formula  space group  system  experiment  theory  remark  result
WP2 (tungsten diphosphide)  P63/mmc  -  WP2 (phase not stated): density = 9.17 g/cm³ (X-ray)  PBE  -  unit-cell parameter a 3.386 Å; cell length c 10.14 Å; crystal density 8.108 g/cm³; mean distance to the closest neighbouring atom 2.260 Å
HfNbW2O8  C2/m  -  -  MS2  -  calculated electronic band gap 0.00 eV
AlB2-type scandium diboride  P6/mmm  -1% [11-20] uniaxial strain  -  PBEsol  -  minimum optical phonon frequency ω_min at the Γ point (imaginary modes negative) 426.2 cm⁻¹
MgCdF4  Cmmm  +3% equibiaxial strain in (010), other strain components zero  -  PBEsol  -  strain energy 15.97 meV atom⁻¹; mean in-plane normal stress in the tension-positive convention 6.562 GPa
AlGaP2Se8  C2  -  -  PBEsol  without LO-TO splitting  maximum zone-center phonon frequency (no LO-TO splitting) 441 cm⁻¹
MgZn2O3  I-4m2  +2.4% (001) biaxial strain  -  revPBE  -  strain energy 4.372 meV atom⁻¹; mean in-plane normal stress in the tension-positive convention 2.212 GPa
AgNbO3  Cmcm  +0.5% uniaxial strain along [001]  -  PBEsol  -  strain energy 0.242 meV atom⁻¹; uniaxial stress (+ tensile, − compressive) 1.535 GPa
Re2S3Se  P3m1  -  -  PET-OMat-S (machine-learned potential)  doubtful: it includes the strain energy of another functional's geometry  ΔE_f -0.21 eV atom⁻¹
LaTe (lanthanum monotelluride)  P63mc  -  LaTe (Fm-3m): volume = 33.32 Å³/atom (diffraction)  PET-MAD-S 1.6 (machine-learned potential)  -  volume per atom 45.8 Å^3/atom
BiSbSeTe2  P1  +4.5% shear strain between [100] and [001]  -  HSE06@PBE  -  calculated electronic band gap 0.44 eV
Pb3Ti2SnO9  Cm  -3% [001] uniaxial strain  -  PBE  -  strain energy 3.944 meV atom⁻¹; uniaxial stress (+ tensile, − compressive) -2.640 GPa
Fe3Se4 (triiron tetraselenide)  C2/m  -  ordered moment = 2.27 μB (monoclinic Cr3S4 type, powder, for Fe, 4.2 K, neutron diffraction)  r2SCAN  -  near-Fermi-level density of states (DOS, window half-width ≈ 0.2 eV) 0.543 states/eV per atom; spin polarisation in the vicinity of the Fermi level -26.70 %; maximum site-projected spin moment 1.872 μB
tetragonal CuZr2  -  -  -  PET-OMat-S (machine-learned potential)  without LO-TO splitting  maximum zone-center phonon frequency (no LO-TO splitting) 204 cm⁻¹
Hf2Nb3C2N3  R3m  at 6 GPa  -  r2SCAN  -  near-Fermi-level density of states (DOS, window half-width ≈ 0.2 eV) 0.292 states/eV per atom
Sn2Mo3Ge5  I-4m2  -  -  SCAN  -  near-Fermi-level density of states (DOS, window half-width ≈ 0.2 eV) 0.730 states/eV per atom
YGe2InTe5  P3m1  -  -  LAK  doubtful: it includes the strain energy of another functional's geometry  ΔE_f -0.43 eV atom⁻¹